delta-NbN by r2SCAN => second-order elastic constant C33 654.1 GPa, second-order elastic constant C44 80.84 GPa, isotropic Poisson ratio (VRH) 0.321, vL (polycrystal) 7.777 km s⁻¹, polycrystalline shear wave velocity 3.995 km s⁻¹, Debye characteristic temperature from elastic data 603.9 K; vs experiment: C44 117 GPa (295 K, neutron scattering), Poisson's ratio 0.26 (sound velocity), Debye temperature 363 K (calorimetric, heat capacity); NbN (hexagonal epsilon-NbN, P63/mmc): longitudinal speed of sound 8.77 km/s (ceramic, 300 K, ultrasonic interferometry), transverse speed of sound 4.91 km/s (ceramic, 300 K, ultrasonic interferometry)
Ba2HfZrO6 [P4/mmm, no. 123] by PBEsol+U => second-order elastic constant C33 333.1 GPa, second-order elastic constant C44 88.80 GPa, isotropic Poisson ratio (VRH) 0.245, vL (polycrystal) 6.418 km s⁻¹, polycrystalline shear wave velocity 3.728 km s⁻¹, Debye characteristic temperature from elastic data 505.1 K
Ga3Al3PAs5 [P3m1, no. 156] by r2SCAN => second-order elastic constant C33 158.0 GPa, second-order elastic constant C44 41.63 GPa, isotropic Poisson ratio (VRH) 0.248, theoretical Vickers hardness (Hv, empirical model) 7.121 GPa, vL (polycrystal) 5.735 km s⁻¹, polycrystalline shear wave velocity 3.321 km s⁻¹
CdS [P63mc], on the lattice of CdSe by PBEsol => second-order elastic constant C33 65.94 GPa, second-order elastic constant C44 17.58 GPa, isotropic Poisson ratio (VRH) 0.245, vL (polycrystal) 3.705 km s⁻¹, polycrystalline shear wave velocity 2.152 km s⁻¹, Debye characteristic temperature from elastic data 234.1 K; vs experiment: unstrained CdS (hexagonal, P63mc): C33 94.1 GPa (single crystal, 298 K), Poisson's ratio 0.38 (293 K, polycrystal average from single-crystal data); unstrained CdS (hexagonal, point group 6mm, P63mc): transverse speed of sound 1800 m/s (single crystal, shear mode); unstrained CdS (wurtzite, P63mc): C44 15.04 GPa, longitudinal speed of sound 4.24 km/s, Debye temperature 215 K (calorimetric, low-temperature limit)